Simulation summary

vdW-DF-C09 run on Mg2NF [I41/amd], at 5 GPa finished: V/N = 10.6 Å^3/atom [expt.: Mg2NF (I41/amd) at ambient pressure: volume = 11.00 Å³/atom (diffraction)]